Calculated properties

DFT-r2SCAN run on orthorhombic OsBeGe (space group Fdd2), (100) slab finished: electron work function = 4.75 eV
r²SCAN+U run on perovskite manganese metastannate (space group Pnma) finished: B_0 = 182 GPa; vs measured: bulk modulus 196 GPa (perovskite, powder, isothermal, high-pressure phase, extrapolated to zero pressure, K' assumed 4, diamond anvil cell XRD)
DFT-HSE06 run on trigonal Zn6(BF4)2As3F (space group P31m) finished: computed band-gap energy = 1.72 eV
r²SCAN+rVV10 run on tetragonal ordered K1.5Na0.5MgSiO4 (space group P-4), (100) slab finished: γ_surf = 1.06 J/m2
Boltzmann equation in PET-MAD, on a structure that the potential relaxed and DFT didn't run on tetragonal ordered Cd0.25Zn0.75O (space group P-4m2), temperature: 300 finished: relative coherence contribution to the lattice thermal conductivity at 300 K (BTE, machine-learned potential) = 3.37 %, relative weight of the four-phonon channel in the scattering of phonons that carry heat, from MLIP-based Boltzmann transport at 300 K = 9.5 %, Λ at κ_cum/κ_L = 0.5 (MLP-based phonon BTE, 300 K) = 20.9 nm, 300 K lattice thermal conductivity (LTC) along a from the Peierls–Boltzmann equation using a machine-learned potential = 13.52 W/m·K, lattice contribution to the thermal conductivity along b at 300 K (Boltzmann transport, ML interatomic potential) = 13.52 W/m·K, c-axis lattice thermal conductivity at 300 K from the Boltzmann transport equation with a machine-learned potential = 4.81 W/m·K
DFT-r2SCAN run on trigonal Ba9Sn5Br16 (space group P3m1) finished: average volume per atom = 36.9 Å³ per atom
Boltzmann equation in r²SCAN run on hafnon (hafnium silicate) finished: Wigner coherence term as a fraction of the total lattice thermal conductivity at 300 K (r2SCAN, Boltzmann transport) = 2.00 %, lattice thermal conductivity anisotropy ratio κ_max/κ_min at 300 K (BTE, r2SCAN) = 1.15, lattice thermal conductivity along the least conductive direction at 300 K (BTE, r2SCAN) = 19.36 W/m·K, average frequency-normalised phonon linewidth at 300 K (Boltzmann transport, r2SCAN) = 1.00 %, average lattice thermal conductivity at 300 K from the Boltzmann transport equation with r2SCAN = 20.33 W/m·K, r2SCAN orientationally averaged lattice thermal conductivity κ_lat for 20 nm grains at 300 K = 6 W/m·K; vs measured: thermal conductivity 11 W/(m K) (polycrystal, 295 K)
r²SCAN+rVV10 run on rhombohedral Sr2BiBr (space group R-3m) finished: shear elastic modulus = 15 GPa, Young's modulus of elasticity = 37 GPa
DFT-r2SCAN run on rhombohedral CaCu2Al (space group R-3m) finished: average volume per atom = 16.9 Å³ per atom
HSEsol run on Cu2ZnO2 (space group P41212) finished: computed band-gap energy = 1.77 eV
Boltzmann equation in the hybrid HSE06 run on orthorhombic CuPtO2 (space group Pmna), temperature: 300 (remark: without scattering by spins) finished: average κ_L at 300 K (HSE06, BTE) = 66.64 W/m·K, κ_L along the lowest-κ direction at 300 K (HSE06, BTE) = 56.48 W/m·K, ratio of κ_L along the most conductive direction to that along the least conductive at 300 K (Boltzmann transport, HSE06) = 1.28
DFT-r2SCAN run on rhombohedral Cu3Au3Nb2Te8 (space group R3m) finished: shear elastic modulus = 20 GPa, Young's modulus of elasticity = 50 GPa